titanium ditelluride [P6$_{3}$/mmc, No. 194] / rev-vdW-DF2 / near-Fermi-level density of states (DOS, window half-width ≈ 0.2 eV) 0.509 states/eV per atom / E − E_1T 116.5 meV per atom
In3Al2P3Sb2 [Imm2], -1% uniaxial strain along [100] / r²SCAN / mean atomic volume 27 Å³ per atom
Cu2ZnHfS4 [Pmn21] / HSE / formation energy -0.9 eV per atom
C$_{6}$H$_{2}$Cl$_{2}$O$_{4}$ [P2$_{1}$/c, No. 14] / r2SCAN+D3(BJ) / minimum first-shell coordination distance d$_{min}$ of H 0.991 Å / longest H–neighbour distance in the first coordination sphere 0.991 Å
Sc4ZrO [C2/c], +4.5% uniaxial strain along [100] / GGA-PBEsol / near-Fermi-level density of states (DOS, window half-width ≈ 0.4 eV) 1.183 states/eV per atom / energy difference ΔE with respect to the unstrained lattice 13.80 meV per atom / applied uniaxial stress (σ > 0 for tension) 5.056 GPa
Mg$_{4}$MnCd$_{3}$S$_{4}$Te$_{4}$ [Cm, No. 8], +3% uniaxial strain parallel to [010] / PBEsol+DMFT / max. long-lived d moment (PM state) 4.828 Bohr magnetons / instantaneous d-shell moment (maximum over sites) 4.846 Bohr magnetons
Sc$_{5}$P$_{4}$S [I4/mmm, No. 139] / PET-OMat-S (machine-learned potential) / elastic tensor component C$_{44}$ 45.92 GPa / Poisson's ratio (Voigt–Reuss–Hill average) 0.234 / longitudinal wave speed c$_{L}$ in a polycrystal 7.164 km s⁻¹ / v$_{t}$ (polycrystal) 4.220 km s⁻¹ / θ$_{D}$ from elastic constants 525.5 K
HfZr$_{2}$Ge$_{2}$ [P3m1, No. 156] / r²SCAN / mean atomic volume 22 Å³ per atom
SnGe12Si [R3m] / PET-OMat-S (machine-learned potential) / formation energy 0.0 eV per atom
KCuBi$_{2}$O$_{2}$Se$_{2}$ [P$\bar{4}$m2, No. 115], lattice parameters set to AgCuBi$_{2}$O$_{2}$Se$_{2}$ values / AM05 / average electron effective mass 0.21 m_e
V$_{4}$ZrS$_{10}$ [P$\bar{3}$m1, No. 164] / PBEsol+DMFT / computed energy gap 0.0 eV
Au$_{3}$Mg [I4/mmm, No. 139] / SevenNet-0 (machine-learned potential) / bulk modulus B 109 GPa
Ca$_{2}$MnSbO$_{6}$ [C2/m, No. 12], +2.4% shear deformation between [001] and [010] / DFT-LDA (remark: not the ground state) / total magnetic moment per atom 0.4 μ_B/atom
manganese disilicide [P4/mmm, No. 123] / PET-OMat-S (machine-learned potential) / mean atomic volume 13 Å³ per atom
Nb$_{3}$Rh [Cmcm, No. 63] / HSE / near-Fermi-level density of states (DOS, window half-width ≈ 0.2 eV) 0.433 states/eV per atom
Ge5SSe2Te2 [R-3m], at 3 GPa / GGA-PBEsol / mean atomic volume 22 Å³ per atom
ordered PbCdS$_{1.5}$Se$_{0.5}$ [Pmm2, No. 25] / HSE / computed smallest valence-to-conduction band gap at the same k-point 1.752 eV / median of the energy distribution of optical transitions 5.566 eV
C$_{30}$H$_{12}$O$_{4}$ [P$\bar{1}$, No. 2] / DFT-LDA (remark: doubtful) / average electron effective mass 3.01 m_e
CaCrF$_{6}$ [R$\bar{3}$, No. 148] / r²SCAN (remark: doubtful: two programs disagree under PBEsol) / mean atomic volume 14 Å³ per atom; vs experiment: volume 14.54 Å³/atom (diffraction)
MgPb4Se4Te [I4mm] / PET-OMat-S (machine-learned potential) / lowest zone-centre optic mode frequency (negative when imaginary) -117.9 cm-1
HfNb$_{2}$P [Cmcm, No. 63], at p = 15 GPa / r²SCAN / near-Fermi-level density of states (DOS, window half-width ≈ 0.2 eV) 0.411 states/eV per atom
ordered Cs$_{2}$Mg$_{0.5}$Cd$_{0.5}$Sn [Cm, No. 8] / r²SCAN / total energy with respect to the C2/m configuration with 100% unlike-atom pairs -0.083 meV per atom
C$_{28}$H$_{30}$O$_{2}$S$_{2}$ [P$\bar{1}$, No. 2], at p = 4 GPa / DFT-LDA / harmonic average of the effective mass of holes over crystal directions 1.575 m_e
FeRhPd2 [P4/mmm], on the lattice of FeRhNi2 / GGA-PBEsol / total magnetic moment per atom 1.0 μ_B/atom